DFT results

Cd2 Ni1 Rh1 in No. 123 by DFT (r2SCAN) → density 10.32 g/cm³, mean distance to the nearest neighbour 2.724 Å, lattice constant a 4.391 Å, lattice constant c 3.224 Å, mean distance from the Cd site to its 8 nearest neighbours 2.724 Å
Nb2 Rh1 Ta1 in No. 123 by DFT (r2SCAN) → density 11.50 g/cm³, mean distance to the nearest neighbour 2.796 Å, lattice constant a 3.255 Å, lattice constant c 6.400 Å, mean distance from the Nb site to its 14 nearest neighbours 2.989 Å
HfNb3N4 in Pmmm by DFT (r2SCAN) → density 9.750 g/cm³, mean distance to the nearest neighbour 2.207 Å, lattice constant a 3.119 Å, lattice constant b 4.433 Å, lattice constant c 6.322 Å, mean distance from the Nb site to its 6 nearest neighbours 2.223 Å
CdZn4STe4 in I-4 by hybrid DFT (HSE06) → density 5.433 g/cm³, mean distance to the nearest neighbour 2.541 Å, lattice constant a 9.600 Å, lattice constant c 6.079 Å, mean distance from the Cd site to its 4 nearest neighbours 2.805 Å
Ca2N2H in C2/c by DFT (r2SCAN) → density 2.452 g/cm³, mean distance to the nearest neighbour 1.899 Å, lattice constant a 12.36 Å, lattice constant b 4.087 Å, lattice constant c 6.145 Å, β of the conventional cell 107.7 °
Cu1 Nb2 S6 in No. 2 by DFT (r2SCAN) → density 3.727 g/cm³, mean distance to the nearest neighbour 2.287 Å, lattice constant a 4.955 Å, lattice constant b 6.028 Å, lattice constant c 7.638 Å, mean distance from S to its 2 nearest neighbours 2.347 Å
LaZnPO in P4/nmm by DFT (r2SCAN) → density 5.760 g/cm³, mean distance to the nearest neighbour 2.421 Å, lattice constant a 4.027 Å, lattice constant c 8.932 Å, mean distance from the La site to its 4 nearest neighbours 2.366 Å [observed: a = 4.04, c = 8.908 Å (powder)]
Ca4Bi2O in I4/mmm by DFT (r2SCAN) → density 5.309 g/cm³, mean distance to the nearest neighbour 2.714 Å, lattice constant a 4.744 Å, lattice constant c 16.52 Å, mean distance from the Bi site to its 9 nearest neighbours 3.335 Å [observed: a = 4.719 Å]